Crystal  Space group  Case  measured  Theory  Result
D0a MoNi₃  -  -  a = 4.228, b = 5.064, c = 4.448 Å (diffraction, on the paper's own axes)  PBEsol  lattice constant a 4.179 Å; lattice constant b 4.968 Å; lattice constant c 4.405 Å; density 9.880 g/cm³; mean distance to the nearest neighbour 2.477 Å
BeZn3S2Se2  Amm2  -  -  r²SCAN  lattice constant a 3.826 Å; lattice constant b 7.621 Å; lattice constant c 10.82 Å; density 4.495 g/cm³; mean distance to the nearest neighbour 2.277 Å; mean distance from Se to its 4 nearest neighbours 2.387 Å
magnesium orthotitanate  P-3m1  -  Mg2TiO4 (inverse spinel, Fd-3m): density = 3.55 g/cm³  r²SCAN  lattice constant a 6.000 Å; lattice constant c 5.083 Å; density 3.363 g/cm³; mean distance to the nearest neighbour 1.886 Å; shortest distance from Mg to its first shell of neighbours 1.996 Å; longest distance from Mg to its first shell of neighbours 2.202 Å
PdPtAuCu₂  Cm  at a pressure of 2.5 GPa  -  r²SCAN  lattice constant a 8.310 Å; lattice constant b 3.912 Å; lattice constant c 5.808 Å; density 14.77 g/cm³; mean distance to the nearest neighbour 2.614 Å; shortest distance from Pt to its first shell of neighbours 2.609 Å
Sr₂Ru₄Ge₂AsP  Amm2  -1% biaxial strain parallel to (100)  -  r²SCAN  lattice constant a 5.986 Å; lattice constant b 5.898 Å; lattice constant c 10.52 Å; density 7.429 g/cm³; mean distance to the nearest neighbour 2.531 Å; shortest distance from Ge to its first shell of neighbours 2.424 Å
YPd  Cmcm  -  -  r²SCAN  lattice constant a 3.726 Å; lattice constant b 10.46 Å; lattice constant c 4.575 Å; density 7.274 g/cm³; mean distance to the nearest neighbour 2.904 Å; shortest distance from Pd to its first shell of neighbours 2.903 Å
KBa₂BiO₅  Immm  -3% biaxial strain parallel to (010)  -  r²SCAN  lattice constant a 4.152 Å; lattice constant b 6.648 Å; lattice constant c 11.85 Å; density 6.118 g/cm³; mean distance to the nearest neighbour 2.311 Å; shortest distance from K to its first shell of neighbours 3.188 Å
Ga₄PAs₃  P3m1  -  -  r²SCAN  lattice constant a 3.955 Å; lattice constant c 13.05 Å; density 5.021 g/cm³; mean distance to the nearest neighbour 2.416 Å
InAlSb₂  P-4m2  -0.8% biaxial strain parallel to (001)  -  HSE06  lattice constant a 4.457 Å; lattice constant c 12.81 Å; density 5.029 g/cm³; mean distance to the nearest neighbour 2.727 Å; shortest distance from Al to its first shell of neighbours 2.682 Å; longest distance from Al to its first shell of neighbours 2.693 Å
YNi₃Ga₂  Cmmm  -  -  r²SCAN  lattice constant a 5.099 Å; lattice constant b 8.542 Å; lattice constant c 4.010 Å; density 7.690 g/cm³; mean distance to the nearest neighbour 2.531 Å
VW  Cmmm  -  -  r²SCAN  lattice constant a 3.090 Å; lattice constant b 4.430 Å; lattice constant c 4.266 Å; density 13.35 g/cm³; mean distance to the nearest neighbour 2.634 Å; mean distance from W to its 8 nearest neighbours 2.667 Å
ZrSiC₂  P3m1  at a pressure of 2.5 GPa  -  r²SCAN  lattice constant a 3.361 Å; lattice constant c 5.384 Å; density 4.517 g/cm³; mean distance to the nearest neighbour 1.946 Å; shortest distance from Si to its first shell of neighbours 1.845 Å; longest distance from Si to its first shell of neighbours 2.005 Å
rock-salt TaC  Fm-3m  -  a = 4.455 Å (face-centred cubic), density = 14.3 g/cm³ (face-centred cubic)  r²SCAN  lattice constant a 4.462 Å; density 14.42 g/cm³; mean distance to the nearest neighbour 2.231 Å; shortest distance from C to its first shell of neighbours 2.231 Å; longest distance from C to its first shell of neighbours 2.231 Å
Ti₃Ir₂Pt  P4/mmm  -2.4% biaxial strain parallel to (001)  -  r²SCAN  lattice constant a 2.819 Å; lattice constant c 11.06 Å; density 13.67 g/cm³; mean distance to the nearest neighbour 2.695 Å; shortest distance from Pt to its first shell of neighbours 2.785 Å; longest distance from Pt to its first shell of neighbours 2.819 Å
NiCo₂Al₃  P4/mmm  -  -  PBEsol  lattice constant a 2.821 Å; lattice constant c 8.609 Å; density 6.242 g/cm³; mean distance to the nearest neighbour 2.451 Å
Zr₂InN MAX phase  -  -  a = 3.27, c = 14.83 Å (MAX phase), density = 7.53 g/cm³ (theoretical density from lattice parameters)  r²SCAN  lattice constant a 3.292 Å; lattice constant c 14.90 Å; density 7.395 g/cm³; mean distance to the nearest neighbour 2.486 Å; shortest distance from N to its first shell of neighbours 2.275 Å; longest distance from N to its first shell of neighbours 2.275 Å